Q: What does DFT-r2SCAN give for RaNb$_2$O$_6$ (Fd$\bar{3}$m, No. 227)?
A: The calculated electronic band gap is 3.57 eV.

Q: What does DD-r2SCANH with spin-orbit coupling give for LuAu3O6 (P-3m1)?
A: The calculated electronic band gap is 3.32 eV.

Q: What does DFT-r2SCAN give for Cu$_6$PtO$_8$ (Pmmm, No. 47)?
A: The ΔH$_f$ is -0.69 eV per atom.

Task: estimate the r2SCAN+rVV10 result for Ca$_2$CuCl$_5$ (P$\bar{1}$, No. 2).
Answer: G-modulus 11 GPa and modulus of elasticity in tension 28 GPa

Q: What does DFT-r2SCAN give for tetragonal tungsten bronze Ba$_3$Ta$_5$O$_{15}$ (remark: with most of the surface rearranged)?
A: The elongation of the Wulff shape is 1, the flatness of the equilibrium crystal habit is 1.2, the weighted surface energy of the Wulff shape is 1.14 J m⁻², the formation energy of a 5 nm nanoparticle is -3.135 eV per atom and the sphericity of the Wulff shape is 0.91.

Q: What does r2SCAN+rVV10 give for a (10$\bar{1}$0) slab of hexagonal antiperovskite Ba$_3$SbN (P6$_3$/mmc, No. 194)?
A: The VBM depth below vacuum is 3.26 eV.

Task: estimate the DFT-r2SCAN result for a (0001) slab of Pt$_7$IrO$_{15}$F (P3$_1$, No. 144).
Answer: E$_{surf}$ 1.39 J m⁻²

Q: What does r2SCANh give for bismite (Bi$_2$O$_3$)?
A: The net magnetic moment μ is 0.00 Bohr magnetons per atom.

Q: What does G0W0@r2SCAN give for KVO2(OH)2 (P21)?
A: The lowest direct r2SCAN+G0W0 bandgap is 6.71 eV and the energy difference between the lowest direct and fundamental quasiparticle gaps (G₀W₀, r²SCAN starting point) is 0.09 eV.

Q: What does DFT-r2SCAN give for nickeline (NiAs)?
A: The calculated density is 7.88 g/cm³, the crystal binding energy relative to isolated atoms is 4.05 eV per atom and the DOS at the Fermi level is 0.46 per eV per atom.
Measurements on it find a density of 8 g/cm³ (niccolite).

Q: What does r2SCAN+U give for Au$_4$MoO$_5$ (I$\bar{4}$, No. 82)?
A: The ΔH$_f$ is -0.67 eV per atom.

Task: estimate the DFT-r2SCAN result for half-Heusler MnIrSb (F-43m).
Answer: volume 19.1 A^3/atom

Task: estimate the DFT-HSE06 result for Mg4BeGa6Al4Te20 (C2).
Answer: calculated electronic band gap 2.31 eV

Q: What does DFT-r2SCAN give for RaAcS2 (Fd-3m)?
A: The ΔH$_f$ is -2.27 eV per atom.

Task: estimate the DD-r2SCANH with spin-orbit coupling result for Mg10Sb2Te7 (Imm2).
Answer: calculated electronic band gap 3.03 eV

Task: estimate the DFT-r2SCAN result for Sr2PdO3 (Immm).
Answer: bulk modulus K 110 GPa

Q: What does DFT-r2SCAN give for LaAg$_7$Zn$_5$ (Imm2, No. 44)?
A: The ΔH$_f$ is -0.17 eV per atom.

Task: estimate the r2SCAN+rVV10 result for ZrCl$_2$ (P$\bar{1}$, No. 2).
Answer: volume 23.6 A^3/atom
Experiment gives ZrCl2 (R3m) a volume of 21.33 Å³/atom (diffraction).

Q: What does DFT-r2SCAN give for SrB2O3F2 (P21)?
A: The ΔH$_f$ is -3.19 eV per atom.

Task: estimate the DFT-r2SCAN result for La3CrRu9Rh2As36 (P-3) (remark: the magnetic order is undecided).
Answer: maximum magnetic moment on an individual atom 2.59 μ_B, magnetic polarization J 0.04 T, abs((N_↑ − N_↓)/(N_↑ + N_↓)) at E$_F$ 71 % and E(lowest non-FM order) − E(FM) 2 meV per magnetic atom

Q: What does DFT-r2SCAN give for YCu$_3$Ti$_4$O$_{12}$ (Im$\bar{3}$, No. 204)?
A: The volume is 10.2 A^3/atom.

Task: estimate the DFT-r2SCAN result for the (0001) surface of Zr5Mo2Ge2C6 (P63/mmc).
Answer: E$_{surf}$ 1.42 J m⁻²

Q: What does HSE06+D3 give for GaSBr (R3m, No. 160)?
A: The calculated E$_g$^dir is 2.65 eV and the calculated density is 4.15 g/cm³.

Q: What does DFT-r2SCAN give for CoZn (I4$_1$/amd, No. 141)?
A: The volume is 12.1 A^3/atom.